{"formula": "Zn4Se3Te", "sg": "Cm", "case": "+3% uniaxial strain along [010], other dimensions held", "xc": "LDA", "E_strained − E_unstrained [meV per atom]": 7.044, "uniaxial stress (+ tensile, − compressive) [GPa]": 3.171}
{"formula": "Mo2Te3S", "case": "sheet, +1.2% biaxial strain in its plane", "xc": "r2SCAN", "remark": "doubtful", "VBM depth below vacuum [eV]": 4.88}
{"formula": "ZnO", "sg": "P63/mmc, no. 194", "xc": "GW (G0W0@PBE)", "calculated VBM–CBM gap [eV]": 1.90, "expt.": "ZnO (P63mc): band gap 3.2 eV (bulk)"}
{"formula": "Zn4S2SeTe", "sg": "Pmm2", "case": "-2% biaxial strain in the (010) plane", "xc": "MACE-MPA-0 (machine-learned potential)", "volume [Å3/atom]": 22.7}
{"formula": "cubic SrSnO3", "case": "at 4 GPa", "xc": "SCAN", "volume [Å3/atom]": 13.1, "expt.": "SrSnO3 (Pnma) at ambient pressure: volume 13.07 Å³/atom (diffraction)"}
{"formula": "columbite MgNb2O6", "xc": "SevenNet-0 (machine-learned potential)", "volume [Å3/atom]": 11.9, "expt.": "volume 11.31 Å³/atom (diffraction)"}
{"formula": "SnSiO4", "sg": "P-6m2, no. 187", "case": "keeping the GeSiO4 lattice", "xc": "r2SCAN", "effective mass of electrons [mₑ]": 0.64}
{"formula": "GeSSe", "case": "nanosheet, keeping the PtSSe lattice", "xc": "r2SCAN", "remark": "doubtful", "CBM depth below vacuum [eV]": 6.12}
{"formula": "B4P2AsSb", "sg": "Cm, no. 8", "xc": "PET-MAD-S 1.6 (machine-learned potential)", "Debye temperature from elastic wave velocities [K]": 703.0}
{"formula": "MoReS2Se2", "case": "nanosheet", "xc": "PBEsol", "density of electronic states g(E) within roughly 0.2 eV on either side of the Fermi level [states/eV per atom]": 0.474}
{"formula": "WMo3Se3Te5", "sg": "Pm, no. 6", "xc": "PBE+D3(BJ)", "formation enthalpy [eV/atom]": -0.30}
{"formula": "SnMnBO4", "sg": "Pnma, no. 62", "xc": "PBE+U", "formation enthalpy [eV/atom]": -2.22}
{"formula": "InGaSTe", "sg": "Pm, no. 6", "case": "(001) biaxial strain, ε∥ = +2.4%, ε⊥ = 0", "xc": "AM05", "remark": "doubtful: the k-points may have missed a band edge, or a crossing of bands", "effective mass of electrons [mₑ]": 0.34}
{"formula": "K2CdSe2O6", "sg": "R-3m, no. 166", "case": "+0.5% (0001) biaxial strain", "xc": "PET-OMat-S (machine-learned potential)", "volume [Å3/atom]": 17.2, "expt.": "unstrained K2CdSe2O6 (R-3m): volume 16.14 Å³/atom (298 K, diffraction)"}
{"formula": "rhombohedral BaTiO3", "sg": "R3m", "xc": "PBE", "bulk modulus [GPa]": 95, "expt.": "bulk modulus 124 GPa (rhombohedral perovskite, 175 K, high-pressure neutron powder diffraction)"}
{"formula": "Ru2GeSi", "sg": "P21, no. 4", "xc": "LDA", "volume [Å3/atom]": 13.3}
{"formula": "Zr5CN4", "sg": "R-3m, no. 166", "xc": "PBEsol", "density of electronic states g(E) within roughly 0.2 eV on either side of the Fermi level [states/eV per atom]": 0.332}
{"formula": "PbSiCTe", "sg": "R3m, no. 160", "xc": "HSE06+SOC", "calculated direct band gap [eV]": 0.922}
{"formula": "GeSiO4", "sg": "F-43m, no. 216", "xc": "LDA", "effective mass of electrons [mₑ]": 0.58}
{"formula": "Pb3Si3N8", "sg": "R3, no. 146", "xc": "PBEsol", "crystal density [g/cm³]": 7.575, "mean nearest-neighbour distance [angstrom]": 1.836, "unit cell dimension a [angstrom]": 9.811, "lattice parameter c [angstrom]": 6.453, "avg. NN distance at the Pb site (4 neighbors) [angstrom]": 2.115}
{"formula": "Ag", "xc": "PBE", "density of electronic states g(E) within roughly 0.2 eV on either side of the Fermi level [states/eV per atom]": 0.275, "⟨vF⟩ [10⁵ m/s]": 13.90, "Hill-averaged shear modulus GH [GPa]": 27.08, "VRH-averaged elastic modulus E [GPa]": 73.94, "C11 [GPa]": 110.8, "C12 [GPa]": 81.66, "expt.": "shear modulus 30.3 GPa (293 K, isotropic aggregate), Young's modulus 79 GPa (fcc), C11 119 GPa (single crystal), C12 93.7 GPa (single crystal, 298 K)"}
{"formula": "MgCuO2", "sg": "P-6m2, no. 187", "xc": "vdW-DF-cx", "formation enthalpy [eV/atom]": -1.71}
{"formula": "K2TaNbO6", "sg": "Amm2, no. 38", "xc": "PBE", "effective mass of electrons [mₑ]": 0.47}
{"formula": "In2GaAlN4", "sg": "Ama2, no. 40", "xc": "PW91", "remark": "doubtful: it includes the strain energy of another functional's geometry", "energy difference ΔE with respect to the I-4 ordered configuration [meV per atom]": 21.06}